Computed values

- Ca3Pb (Pm-3m): LDA (remark: doubtful: the average over energy may be far from the value at the Fermi level itself, and can even change the other way) near-Fermi-level density of states (DOS, window half-width ≈ 0.2 eV) 0.486 states/eV per atom, Fermi velocity averaged over the Fermi surface 2.277 10⁵ m/s
- C15 ZrMo2 (Fd-3m), +1.6% uniaxial strain along [110]: LDA near-Fermi-level density of states (DOS, window half-width ≈ 0.2 eV) 0.567 states/eV per atom
- PbHgSSe (P4/mmm): WC near-Fermi-level density of states (DOS, window half-width ≈ 0.2 eV) 0.268 states/eV per atom, Fermi velocity averaged over the Fermi surface 6.385 10⁵ m/s
- La-Cu-In compound La2Cu2In (P4/mbm): PBE+D3(BJ) near-Fermi-level density of states (DOS, window half-width ≈ 0.2 eV) 0.765 states/eV per atom
- TiMoCSi (R3m), +1.2% shear strain between [11-20] and [1-100]: r2SCAN near-Fermi-level density of states (DOS, window half-width ≈ 0.2 eV) 0.733 states/eV per atom, Fermi velocity averaged over the Fermi surface 3.543 10⁵ m/s, elastic strain energy 0.367 meV/atom, shear stress component 0.767 GPa
- ordered Ta0.5Nb0.5N (Pmma), +0.5% uniaxial strain along [010]: LAK near-Fermi-level density of states (DOS, window half-width ≈ 0.2 eV) 0.146 states/eV per atom
- VWS2Se2, ultrathin sheet: r2SCAN near-Fermi-level density of states (DOS, window half-width ≈ 0.2 eV) 0.486 states/eV per atom
- MoRhIr2 (P3m1): LDA (VWN) near-Fermi-level density of states (DOS, window half-width ≈ 0.2 eV) 0.902 states/eV per atom, Fermi velocity averaged over the Fermi surface 4.491 10⁵ m/s
- Nd-La compound NdLa (R-3m), +1.5% biaxial strain in the (0001) plane: PBE near-Fermi-level density of states (DOS, window half-width ≈ 0.2 eV) 6.576 states/eV per atom, Fermi velocity averaged over the Fermi surface 0.816 10⁵ m/s, DOS spin polarization near EF 78.35 %, maximum atom-resolved spin moment 3.320 Bohr magnetons, elastic strain energy 138.0 meV/atom, average of the two in-plane principal stresses (tension taken as positive) 0.967 GPa
- tetragonal perovskite CsAgF3, +1.5% uniaxial strain along [110]: PBE near-Fermi-level density of states (DOS, window half-width ≈ 0.2 eV) 0.207 states/eV per atom, elastic strain energy -0.147 meV/atom, uniaxial stress (tension positive) -0.035 GPa
- CaCoNiP2 (I-4m2): PBEsol near-Fermi-level density of states (DOS, window half-width ≈ 0.2 eV) 0.724 states/eV per atom, DOS spin polarization near EF -27.10 %, maximum atom-resolved spin moment 0.457 Bohr magnetons
- Mo4GaCP2 (P-3m1): r2SCAN near-Fermi-level density of states (DOS, window half-width ≈ 0.2 eV) 0.577 states/eV per atom
- TiSeS (P-3m1), +0.8% uniaxial strain along [11-20]: GFN1-xTB (tight binding) (remark: doubtful: it relaxed to a cell whose proportions differ from the given one's by over 8%) near-Fermi-level density of states (DOS, window half-width ≈ 0.2 eV) 0.622 states/eV per atom, elastic strain energy 0.480 meV/atom, uniaxial stress (tension positive) 0.681 GPa
- TiWN (titanium tungsten nitride) (P3m1), -3% uniaxial strain along [0001]: PBE near-Fermi-level density of states (DOS, window half-width ≈ 0.2 eV) 0.383 states/eV per atom, Fermi velocity averaged over the Fermi surface 5.336 10⁵ m/s, elastic strain energy 12.18 meV/atom, uniaxial stress (tension positive) -10.67 GPa
- Ni: PBE near-Fermi-level density of states (DOS, window half-width ≈ 0.2 eV) 1.590 states/eV per atom, Fermi velocity averaged over the Fermi surface 2.960 10⁵ m/s, DOS spin polarization near EF -78.97 %, maximum atom-resolved spin moment 0.680 Bohr magnetons [experimental value: ordered moment = 0.6 μB (for Ni, reduced to saturation at 0 K)]
- rutile MoO2 (P42/mnm): WC (remark: doubtful) near-Fermi-level density of states (DOS, window half-width ≈ 0.2 eV) 0.427 states/eV per atom, DOS spin polarization near EF 39.74 %
- Pt-Bi compound PtBi2 (P31m), -1.5% biaxial strain in the (0001) plane: LDA near-Fermi-level density of states (DOS, window half-width ≈ 0.2 eV) 0.354 states/eV per atom, average of the two in-plane principal stresses (tension taken as positive) -1.881 GPa
- Sr2RhO4 (strontium rhodium oxide) (I4/mmm): PBE near-Fermi-level density of states (DOS, window half-width ≈ 0.2 eV) 0.438 states/eV per atom, DOS spin polarization near EF -48.60 %, maximum atom-resolved spin moment 0.685 Bohr magnetons
- Nb-Cu-Al compound Nb2CuAl (Pmmm), +0.5% biaxial strain in the (001) plane: LDA near-Fermi-level density of states (DOS, window half-width ≈ 0.2 eV) 0.681 states/eV per atom
- InSr2VO6 (indium strontium vanadium oxide) (P4/mmm): PBE near-Fermi-level density of states (DOS, window half-width ≈ 0.2 eV) 0.085 states/eV per atom
- Pd-Co compound PdCo2 (P-3m1): LDA near-Fermi-level density of states (DOS, window half-width ≈ 0.2 eV) 0.902 states/eV per atom, Fermi velocity averaged over the Fermi surface 3.670 10⁵ m/s, DOS spin polarization near EF -61.07 %, maximum atom-resolved spin moment 1.833 Bohr magnetons
- Ni4N (nickel nitride) (P-43m), +2% biaxial strain in the (001) plane, other dimensions held: PBE near-Fermi-level density of states (DOS, window half-width ≈ 0.2 eV) 0.975 states/eV per atom, elastic strain energy 9.147 meV/atom, average of the two in-plane principal stresses (tension taken as positive) 6.396 GPa
- CrB-type CaSi: TPSS near-Fermi-level density of states (DOS, window half-width ≈ 0.2 eV) 0.447 states/eV per atom
- CdSn3O4 (cadmium tin oxide) (P4mm): PBE+D3(BJ) near-Fermi-level density of states (DOS, window half-width ≈ 0.2 eV) 0.073 states/eV per atom
- ScSe (scandium selenide) (Fm-3m), on the lattice of ScS: r2SCAN near-Fermi-level density of states (DOS, window half-width ≈ 0.2 eV) 0.485 states/eV per atom, Fermi velocity averaged over the Fermi surface 7.813 10⁵ m/s
- Cs2MnFeS4 (cesium manganese iron sulfide) (Imm2), -3% biaxial strain in the (001) plane: optB88-vdW (remark: not the ground state; doubtful) near-Fermi-level density of states (DOS, window half-width ≈ 0.2 eV) 0.286 states/eV per atom, DOS spin polarization near EF 1.37 %
- NbCr2Si6 (niobium chromium silicide) (C222), +2% biaxial strain in the (001) plane: PBEsol near-Fermi-level density of states (DOS, window half-width ≈ 0.2 eV) 0.418 states/eV per atom, elastic strain energy 12.36 meV/atom, average of the two in-plane principal stresses (tension taken as positive) 7.496 GPa
- Co-Rh-Ni-Al compound CoRh2NiAl4 (I4mm): PBEsol near-Fermi-level density of states (DOS, window half-width ≈ 0.2 eV) 0.446 states/eV per atom
- cubic ReO3 (Pm-3m), at 10 GPa: SCAN (remark: doubtful) near-Fermi-level density of states (DOS, window half-width ≈ 0.2 eV) 0.201 states/eV per atom
- Ag3Cu3Sn2 (Pm), +2% uniaxial strain along [100]: PBEsol (remark: doubtful: the k-mesh, or the interpolation on it, may be too coarse) near-Fermi-level density of states (DOS, window half-width ≈ 0.2 eV) 0.267 states/eV per atom
- RuNiGe2 (ruthenium nickel germanide) (P4/mmm), -1.5% biaxial strain in the (001) plane: MS2 near-Fermi-level density of states (DOS, window half-width ≈ 0.2 eV) 0.420 states/eV per atom
- AlB3N3P (P3m1), at 1.5 GPa: r2SCAN near-Fermi-level density of states (DOS, window half-width ≈ 0.2 eV) 0.083 states/eV per atom